Calculated properties

According to GGA-PBEsol, a substitutional indium impurity at the gallium site (next to 3 As and 1 P) in Ga8PAs7 [I-42m, No. 121] (1 in every 16 substituted) has a substitution energy of 0.41 eV.
At the r2SCAN+rVV10 level, Ca3YNi8 [Cm] shows a density of states within about 0.4 eV of the Fermi level of 0.793 states/eV per atom.
According to GGA-PBEsol, Nb3TaCa3N8 [R-3m, No. 166] has an elastic constant C33 of 324.6 GPa, an elastic constant C44 of 111.5 GPa and a Poisson's ratio (Hill average) of 0.208.
At the PBEsol+DMFT level, GaCo5B2 [Immm, No. 71] shows a largest lasting moment of a d shell in the paramagnet of 0.874 μB, a largest instantaneous moment of a d shell of 1.615 μB and a mass enhancement of the quasiparticles of 1.851.
According to r²SCAN, a neutral manganese antisite on the palladium site (site 1 of 5) in Pd14MnW [P4/mmm, No. 123] (32-atom supercell, referenced to the pure elements) has a formation energy of -1.42 eV.
According to HSE, the (001) surface of ZnInGa [C2/m] (11.9 Å film) has a work function of 4.05 eV.
According to vdW-DF3-opt2, In2Rb2As2O [C2/m, No. 12] has a volume of 27.3 Å³/atom.
According to r²SCAN, neutral interstitial hydrogen in Al3CuRu [I4mm, No. 107] (25-atom supercell, referenced to the pure elements) has a formation energy of 0.78 eV.
According to GGA-PBEsol, a neutral vacancy on the germanium sublattice (next to 5 Ge, 2 Mo and 3 Ti) in Mo2TiGe6 [C222, No. 21] (36-atom supercell, referenced to the pure elements) has a formation energy of 1.22 eV.
At the r²SCAN level, a neutral In vacancy (site 2 of 2) in Sc3In2Al3N8 [P3m1] (48-atom cell) shows a mean outward shift of the defect site's first shell of neighbours of 0.174 Å and a largest shift of a host atom of 0.211 Å.
As measured, undoped SnCaO3 (R-3) has a band gap of 4.4 eV (powder, optical absorption). According to optB88-vdW, a substitutional sodium impurity at the calcium site in ilmenite-type SnCaO3 (1 in every 8 substituted) has a theoretical widest gap near the Fermi level of 3.126 eV and a theoretical gap between filled and empty levels of 0.000 eV.
According to r²SCAN, MgAsP [Pna2_1, No. 33] has a density of 2.882 g/cm³, a mean distance to the nearest neighbour of 2.375 Å, a lattice constant a of 10.10 Å, a lattice constant b of 5.482 Å, a lattice constant c of 5.418 Å and a mean distance from P to its 2 nearest neighbours of 2.313 Å.
Measurements on Ag3CsSe2 (C2/m) find a volume of 26.02 Å³/atom (diffraction). According to r²SCAN, Ag3CsSe2 [C2/m, No. 12] has a volume of 26.5 Å³/atom.
At the GGA-PBEsol level, a substitutional lithium impurity at the manganese site in MnWVTi [F-43m, No. 216] (1 in every 8 substituted) shows a substitution energy of 2.32 eV.
At the r2SCAN+D3(BJ) level, the (100) face of Cs2SbOF5 [I4mm, No. 107] (t_film = 6.3 Å) shows an ionization potential of 6.25 eV.
According to r²SCAN, Ru3Co3TiTa [Pm, No. 6] has a density of 11.37 g/cm³, a mean distance to the nearest neighbour of 2.565 Å, a lattice constant a of 4.619 Å, a lattice constant b of 4.229 Å, a lattice constant c of 5.300 Å and a β of the conventional cell of 90.92 °.